DFT results

| Formula | Space group | System | Functional | Result | experimental value |
|---|---|---|---|---|---|
| BiInS3 | P21/m | - | r²SCAN+rVV10 | LTC in the direction of easiest heat flow at 300 K from the phonon Boltzmann equation at the r2SCAN level 2.37 W/m-K | - |
| orthorhombic magnesium silicon nitride | - | (100) surface plane | r2SCAN meta-GGA | ionization potential 4.91 eV | - |
| Fe2Rh5Ge | P4/mmm | - | r²SCAN, with independent particles | imaginary refractive index k of the film at 365 nm 3.46; film n at 365 nm 2.04 | - |
| LiMg3Hg | Cmcm | - | r2SCAN meta-GGA | modulus of elasticity in shear 31 GPa; elastic modulus 76 GPa | - |
| Cs6HgO2 | P-31m | (11-22) surface plane | r²SCAN+rVV10 | workfunction 1.83 eV | - |
| Ca4ZrN4 | P-1 | - | r2SCAN meta-GGA | modulus of elasticity in shear 44 GPa; elastic modulus 113 GPa | - |
| CuSbP2Se6 | R-3 | - | HSE06, on the structure from r²SCAN+rVV10, of the electrons alone, at long wavelengths | HSE06 birefringence 0.772; HSE06 refractive index 3.014 | - |
| MgAl7 | Fm-3m | - | r2SCAN meta-GGA | mass density 2.67 g/cc; ΔE vs. competing phases 20 meV per atom; crystal binding energy relative to isolated atoms 3.34 eV/atom; electronic DOS g(EF) 0.30 per eV per atom | - |
| ScCu3Al2 | P-3m1 | (10-12) surface | r2SCAN meta-GGA | specific surface energy 1.33 J m-2 | - |
| Ba4SnSb | I41/amd | - | r²SCAN+rVV10, from the optical spectrum | intraband plasma energy ħω_p 1.87 eV | - |
| freieslebenite AgPbSbS3 | - | gap: HSE06, wavelength: 589, thickness: 500 | r²SCAN+rVV10 with independent particles and HSE06's gap, at long wavelengths | static refractive index in the independent-particle approximation 3.106; independent-particle birefringence Δn in the long-wavelength limit 0.141 | - |
| BiCd4O(BO3)3 | Cm | - | r2SCAN meta-GGA | cell volume per atom 12.2 Å³/atom | volume 12.21 Å³/atom (293 K, diffraction) |